Simulation summary

crystal & space group & system & experimental value & theory & remark & average volume per atom [A^3/atom] \\
\hline
NiFe$_{3}$ & Fm-3m & - & - & PBEsol & - & 11.1 \\
tantalum monophosphide (TaP) & P-6m2 & - & - & PBEsol & - & 15.5 \\
In3Na5O4 & C2/m & - & - & PBE & - & 18.7 \\
FeI2 & P-3m1 & -1% uniaxial strain along [11-20] & - & rev-vdW-DF2 & - & 29.8 \\
Ti$_{3}$WSe$_{5}$TeS$_{2}$ & P3m1 & - & - & GFN1-xTB (tight binding) & doubtful: it relaxed to a cell whose proportions differ from the given one's by over 8% & 18.4 \\
Mn5Si3 & P63/mcm & +3% biaxial strain in the (0001) plane & unstrained Mn5Si3 (P63/mcm): volume 12.44 Å³/atom (diffraction) & PET-OMat-S (machine-learned potential) & - & 12.5 \\
MoRe$_{3}$O$_{12}$ & I4mm & at 6 GPa & - & vdW-DF-cx & - & 13.1 \\
tantalum(V) oxide (Ta$_{2}$O$_{5}$) & C2/m & -1.6% uniaxial strain along [010] & unstrained Ta2O5 (Pmmm): volume 12.73 Å³/atom (diffraction) & PBEsol & - & 18.2 \\
AlInSe$_{3}$ & C2/m & - & - & PBEsol & - & 24.0 \\
AlIn$_{5}$N$_{6}$ & R3 & -3.6% biaxial strain in the (0001) plane & - & GFN1-xTB (tight binding) & - & 15.8 \\
Al$_{4}$Co$_{2}$MoW & Pmm2 & -1% biaxial strain in the (001) plane & - & PET-OMat-S (machine-learned potential) & not the ground state & 13.8 \\
Pt$_{3}$CoHf$_{2}$Si$_{4}$ & C222 & - & - & PBE & - & 15.4 \\